First-principles data

[GGA-PBEsol] hexagonal SnSiCo6Ge4 in P6/mmm: lattice constant a = 4.989 Å, lattice constant c = 7.624 Å, density = 7.993 g/cm³, mean distance to the nearest neighbour = 2.406 Å
[r²SCAN] monoclinic zirconium vanadium molybdenum nitride ZrVMo2N4 in P2/m, P2/m ordering, 44% unlike pairs: lattice constant a = 4.976 Å, lattice constant b = 2.911 Å, lattice constant c = 5.642 Å, density = 7.927 g/cm³, mean distance to the nearest neighbour = 2.149 Å
[r²SCAN] orthorhombic titanium ruthenium silicide TiRuSi in Pnma, under uniaxial strain of +2% in the [010] direction: lattice constant a = 6.119 Å, lattice constant b = 4.057 Å, lattice constant c = 7.019 Å, density = 6.747 g/cm³, mean distance to the nearest neighbour = 2.493 Å, shortest distance from Ru to its first shell of neighbours = 2.389 Å
[r²SCAN] trigonal intermetallic Y2Pd4In3 in P-3m1: lattice constant a = 4.762 Å, lattice constant c = 9.083 Å, density = 8.826 g/cm³, mean distance to the nearest neighbour = 2.821 Å
[HSE06+D3] In2Al5GaTe4S4 in Cm, +1.2% biaxial strain in the (100) plane: lattice constant a = 34.10 Å, lattice constant b = 3.918 Å, lattice constant c = 6.784 Å, density = 4.011 g/cm³, mean distance to the nearest neighbour = 2.525 Å, shortest distance from Ga to its first shell of neighbours = 2.460 Å
[r²SCAN] orthorhombic intermetallic Zr8Co3Cu in C222: lattice constant a = 5.401 Å, lattice constant b = 9.098 Å, lattice constant c = 8.988 Å, density = 7.295 g/cm³, mean distance to the nearest neighbour = 2.696 Å
[r²SCAN] Hf3FeRh2 in P4/mmm, +1.2% biaxial strain in the (001) plane: lattice constant a = 3.255 Å, lattice constant c = 9.488 Å, density = 13.16 g/cm³, mean distance to the nearest neighbour = 2.768 Å, shortest distance from Rh to its first shell of neighbours = 2.782 Å, longest distance from Rh to its first shell of neighbours = 3.255 Å
[r²SCAN] monoclinic La3AsOS2 in C2/m: lattice constant a = 20.29 Å, lattice constant b = 4.215 Å, lattice constant c = 8.484 Å, density = 5.369 g/cm³, mean distance to the nearest neighbour = 2.695 Å, β of the conventional cell = 102.8 °
[r²SCAN] IrCo7 in Fm-3m: lattice constant a = 7.169 Å, density = 10.90 g/cm³, mean distance to the nearest neighbour = 2.535 Å
[r²SCAN] K2BaIrO5 in Immm: lattice constant a = 3.846 Å, lattice constant b = 5.909 Å, lattice constant c = 12.58 Å, density = 5.665 g/cm³, mean distance to the nearest neighbour = 2.203 Å, shortest distance from Ir to its first shell of neighbours = 1.923 Å
[r²SCAN] tetragonal intermetallic Ti4FeRh in P4/mmm, under uniaxial strain of -1.5% in the [110] direction: lattice constant a = 3.003 Å, lattice constant c = 9.713 Å, density = 6.641 g/cm³, mean distance to the nearest neighbour = 2.597 Å, shortest distance from Rh to its first shell of neighbours = 2.641 Å, longest distance from Rh to its first shell of neighbours = 2.677 Å
[r²SCAN] rhombohedral intermetallic Mg3Ni2In2 in R-3m: lattice constant a = 4.505 Å, lattice constant c = 21.01 Å, density = 5.664 g/cm³, mean distance to the nearest neighbour = 2.659 Å
[r²SCAN] orthorhombic titanium silicide Ti5Si in Cmmm, at 5 GPa: lattice constant a = 3.859 Å, lattice constant b = 12.80 Å, lattice constant c = 3.785 Å, density = 4.748 g/cm³, mean distance to the nearest neighbour = 2.704 Å
[r2SCAN+D3(BJ)] tetragonal palladium tin telluride Pd5SnTe2 in I4/mmm, (001) in-plane biaxial strain of +2%: lattice constant a = 4.092 Å, lattice constant c = 19.08 Å, density = 9.415 g/cm³, mean distance to the nearest neighbour = 2.683 Å, shortest distance from Sn to its first shell of neighbours = 2.804 Å, longest distance from Sn to its first shell of neighbours = 2.894 Å
[r²SCAN] orthorhombic intermetallic Pt5Cu2Al7 in Cmmm, (001) in-plane biaxial strain of -2.4%: lattice constant a = 4.013 Å, lattice constant b = 28.10 Å, lattice constant c = 3.426 Å, density = 11.10 g/cm³, mean distance to the nearest neighbour = 2.615 Å, shortest distance from Cu to its first shell of neighbours = 2.610 Å
[r²SCAN] FeCoNi3 in R3m: lattice constant a = 2.476 Å, lattice constant c = 30.56 Å, density = 8.930 g/cm³, mean distance to the nearest neighbour = 2.471 Å, shortest distance from Ni to its first shell of neighbours = 2.465 Å, longest distance from Ni to its first shell of neighbours = 2.507 Å
[rVV10] trigonal MoVSeTe3 in P3m1: lattice constant a = 3.560 Å, lattice constant c = 27.50 Å, density = 6.698 g/cm³, mean distance to the nearest neighbour = 2.683 Å
[HSE06] orthorhombic Cu2CdGeS2Te2 in Fmm2, under uniaxial strain of +0.75% in the [001] direction: lattice constant a = 8.197 Å, lattice constant b = 8.345 Å, lattice constant c = 11.38 Å, density = 5.389 g/cm³, mean distance to the nearest neighbour = 2.416 Å, shortest distance from Cd to its first shell of neighbours = 2.636 Å
[r²SCAN] orthorhombic AgC2N3 in Pnma, (100) in-plane biaxial strain of -2.4%: lattice constant a = 16.33 Å, lattice constant b = 3.419 Å, lattice constant c = 6.051 Å, density = 3.419 g/cm³, mean distance to the nearest neighbour = 1.341 Å, shortest distance from N to its first shell of neighbours = 1.171 Å [experiment: AgC2N3 (Pnma): a = 16.133, b = 3.612, c = 5.983 Å (diffraction, on the paper's own axes)]
[r²SCAN] monoclinic ordered Sn0.5Ge0.5Se in C2/m, under uniaxial strain of -2% in the [0001] direction: lattice constant a = 7.159 Å, lattice constant b = 4.135 Å, lattice constant c = 7.025 Å, density = 5.929 g/cm³, mean distance to the nearest neighbour = 2.871 Å, shortest distance from Sn to its first shell of neighbours = 2.967 Å
[GGA-PBEsol] rhombohedral intermetallic Ta3FeCo7Sn in R3m, at 12 GPa: lattice constant a = 4.670 Å, lattice constant c = 22.64 Å, density = 13.16 g/cm³, mean distance to the nearest neighbour = 2.431 Å, shortest distance from Sn to its first shell of neighbours = 2.725 Å, longest distance from Sn to its first shell of neighbours = 2.869 Å
[r²SCAN] tetragonal titanium vanadium germanide TiV5Ge2 in P-4m2, at 12 GPa: lattice constant a = 4.727 Å, lattice constant c = 4.631 Å, density = 7.186 g/cm³, mean distance to the nearest neighbour = 2.376 Å, mean distance from the V site to its first shell of neighbours = 2.709 Å
[GGA-PBEsol] rhombohedral intermetallic Ti2Co3Sn2 in R3m: lattice constant a = 4.192 Å, lattice constant c = 20.34 Å, density = 8.204 g/cm³, mean distance to the nearest neighbour = 2.535 Å
[GGA-PBEsol] monoclinic intermetallic RuCo2Ni in Cm, (010) in-plane biaxial strain of +1.5%: lattice constant a = 8.410 Å, lattice constant b = 2.487 Å, lattice constant c = 4.409 Å, density = 10.15 g/cm³, mean distance to the nearest neighbour = 2.483 Å, shortest distance from Co to its first shell of neighbours = 2.479 Å
[r²SCAN] monoclinic ordered Sn0.5Ge0.5Si2N4 in Pm, under uniaxial strain of -0.5% in the [100] direction: lattice constant a = 7.784 Å, lattice constant b = 3.015 Å, lattice constant c = 7.911 Å, density = 4.255 g/cm³, mean distance to the nearest neighbour = 1.757 Å, shortest distance from Sn to its first shell of neighbours = 1.942 Å
[HSE06+D3] monoclinic C2HgN2Se2 in C2/m, at 0.5 GPa: lattice constant a = 11.19 Å, lattice constant b = 4.109 Å, lattice constant c = 6.714 Å, density = 4.438 g/cm³, mean distance to the nearest neighbour = 1.539 Å, shortest distance from C to its first shell of neighbours = 1.163 Å
[r²SCAN] rhombohedral tantalum vanadium molybdenum oxide TaV2MoO6 in R3, (0001) in-plane biaxial strain of +1.6%: lattice constant a = 5.061 Å, lattice constant c = 14.67 Å, density = 7.268 g/cm³, mean distance to the nearest neighbour = 2.025 Å, shortest distance from Ta to its first shell of neighbours = 2.029 Å, longest distance from Ta to its first shell of neighbours = 2.104 Å
[r2SCAN+D3(BJ)] hexagonal ordered In0.5Ga0.5S0.5Se0.5 in P63mc: lattice constant a = 3.786 Å, lattice constant c = 16.34 Å, density = 4.837 g/cm³, mean distance to the nearest neighbour = 2.494 Å
[r²SCAN] H-type La2Si2O7 in P-1, -1.5% uniaxial strain along [010]: lattice constant a = 6.834 Å, lattice constant b = 6.772 Å, lattice constant c = 12.55 Å, density = 5.145 g/cm³, mean distance to the nearest neighbour = 1.763 Å, shortest distance from Si to its first shell of neighbours = 1.598 Å [experiment: La2Si2O7 (P-1): a = 6.811, b = 6.866, c = 12.502 Å (single crystal, single-crystal diffraction, on the paper's own axes); unstrained La2Si2O7 (monoclinic, P21/c): density 4.85 g/cm³]
[r2SCAN+D3(BJ)] trigonal V2Sn3S6Se4 in P3m1, under uniaxial strain of +2% in the [11-20] direction: lattice constant a = 3.592 Å, lattice constant c = 29.60 Å, density = 4.786 g/cm³, mean distance to the nearest neighbour = 2.485 Å, shortest distance from Se to its first shell of neighbours = 2.533 Å, longest distance from Se to its first shell of neighbours = 2.672 Å
[GGA-PBEsol] cubic CmPt2 in Fd-3m, under uniaxial strain of -1% in the [111] direction: lattice constant a = 7.618 Å, density = 19.15 g/cm³, mean distance to the nearest neighbour = 2.834 Å, shortest distance from Pt to its first shell of neighbours = 2.682 Å, longest distance from Pt to its first shell of neighbours = 2.705 Å, mean transverse strain = 0.277 %
[r2SCAN+D3(BJ)] WMo2S2Se2Te2 in P3m1, -2% biaxial strain in the (0001) plane: lattice constant a = 3.254 Å, lattice constant c = 20.60 Å, density = 7.501 g/cm³, mean distance to the nearest neighbour = 2.539 Å, shortest distance from Te to its first shell of neighbours = 2.678 Å, longest distance from Te to its first shell of neighbours = 2.679 Å